Simulation summary

Q: What does PBEsol give for In₃NPAs (P3m1)?
A: The ΔEf is 0.1 eV atom⁻¹.

Task: estimate the r2SCAN result for PdNiZn₂ (Pmmm).
Answer: ΔEf -0.4 eV atom⁻¹

Q: What does MACE-MPA-0 (machine-learned potential) give for SnC (P63mc)?
A: The ΔEf is 0.7 eV atom⁻¹.

Q: What does PET-OMAD-S (machine-learned potential) give for TiMoSiGe (P-6m2) (4 + 4 superlattice)?
A: The ΔEf is -0.4 eV atom⁻¹.

Task: estimate the PET-OMat-S (machine-learned potential) result for NbWMo₂C₂Si₂ (P3m1) (2 + 2 superlattice).
Answer: ΔEf -0.2 eV atom⁻¹

Task: estimate the PBEsol result for Au₂Ni₂Pd₂InGe (P3m1) (1 + 1 superlattice).
Answer: ΔEf 0.1 eV atom⁻¹

Q: What does TPSS give for NaAgO (P-42m) (2 + 2 superlattice) (remark: doubtful: it includes the strain energy of another functional's geometry)?
A: The ΔEf is -0.6 eV atom⁻¹.

Task: estimate the SevenNet-0 (machine-learned potential) result for HfTiTa₂N₄ (P2/m).
Answer: ΔEf -1.4 eV atom⁻¹

Task: estimate the PBEsol result for Ti2CoCu (P4/nmm) (remark: doubtful: it includes the strain energy of another functional's geometry).
Answer: ΔEf -0.1 eV atom⁻¹

Q: What does rev-vdW-DF2 give for PbSnTeSe (P4/mmm)?
A: The ΔEf is -0.5 eV atom⁻¹.

Task: estimate the PBE result for NbTe₄ (P4/mcc).
Answer: ΔEf -0.3 eV atom⁻¹

Q: What does r2SCAN give for Sc₂ZrAs₂S₂ (Pmmm) (remark: doubtful: it includes the strain energy of another functional's geometry)?
A: The ΔEf is -1.6 eV atom⁻¹.

Task: estimate the PET-OMat-S (machine-learned potential) result for VMoN₂ (P-6m2).
Answer: ΔEf -0.9 eV atom⁻¹

Q: What does PBE+D3(BJ) give for a 2D sheet of InScSTe₂?
A: The ΔEf is -0.9 eV atom⁻¹.

Task: estimate the PET-OMat-S (machine-learned potential) result for FeCo₂BSn (P4/mmm).
Answer: ΔEf -0.1 eV atom⁻¹

Q: What does r2SCAN+D3(BJ) give for KNaLi₂Cl₂I₂ (R3m) (1 + 1 superlattice) (remark: doubtful: it includes the strain energy of another functional's geometry)?
A: The ΔEf is -1.9 eV atom⁻¹.

Q: What does LDA give for MgCdZn2O4 (P-4m2) (2 + 2 superlattice)?
A: The ΔEf is -1.9 eV atom⁻¹.

Q: What does PET-OMat-S (machine-learned potential) give for Ir₂Cu₃Ni₃ (P2/m) (3 + 3 superlattice)?
A: The ΔEf is 0.1 eV atom⁻¹.

Q: What does PBEsol give for SnGeSe4 (I-4) (remark: doubtful: it includes the strain energy of another functional's geometry)?
A: The ΔEf is -0.2 eV atom⁻¹.

Q: What does LDA give for CdZn₃SeSTe₂ (P3m1) (1 + 1 superlattice)?
A: The ΔEf is -0.5 eV atom⁻¹.

Q: What does LDA give for RuPtNi₂Si₄ (Pm) (remark: doubtful: it includes the strain energy of another functional's geometry)?
A: The ΔEf is -0.6 eV atom⁻¹.

Task: estimate the r2SCAN result for NbWTa2S3Te3Se2 (P3m1) (1 + 1 superlattice) (remark: doubtful: it includes the strain energy of another functional's geometry).
Answer: ΔEf -0.7 eV atom⁻¹

Q: What does optB88-vdW give for HfSn3Se8 (Cm)?
A: The ΔEf is -0.6 eV atom⁻¹.

Task: estimate the PBEsol result for YTaO4 (I-4m2) (remark: doubtful: it includes the strain energy of another functional's geometry).
Answer: ΔEf -3.3 eV atom⁻¹
In experiments on YTaO4 (M' monoclinic, P2/c), the formation enthalpy is -2067 kJ/mol, or -3.571 eV/atom (powder, 298 K, oxide melt solution calorimetry with literature oxide enthalpies).

Task: estimate the MACE-MPA-0 (machine-learned potential) result for Ba₂ZrPbO₆ (P4/mmm) (1 + 1 superlattice).
Answer: ΔEf -2.6 eV atom⁻¹

Q: What does PET-MAD-S 1.6 (machine-learned potential) give for Hf₂ZrSnH₈ (R-3m) (1 + 1 superlattice)?
A: The ΔEf is -0.2 eV atom⁻¹.

Q: What does LDA give for Zn₂TeS (Cm)?
A: The ΔEf is -0.6 eV atom⁻¹.

Task: estimate the PBE result for a 2D sheet of NbS₂ (remark: doubtful: it includes the strain energy of another functional's geometry).
Answer: ΔEf -1.1 eV atom⁻¹

Task: estimate the PBEsol result for ScTlS₂ (R-3m).
Answer: ΔEf -1.4 eV atom⁻¹

Task: estimate the PBEsol result for rutile HfO₂.
Answer: ΔEf -3.6 eV atom⁻¹
In experiments on HfO2 (P21/c), the formation enthalpy is -1145 kJ/mol (298 K, Barin thermochemical tables).

Q: What does PBE give for SrCaH₄ (P4/nmm) (2 + 2 superlattice)?
A: The ΔEf is -0.5 eV atom⁻¹.

Task: estimate the PBEsol result for BaSrAl₈ (P4/mmm) (1 + 1 superlattice).
Answer: ΔEf -0.2 eV atom⁻¹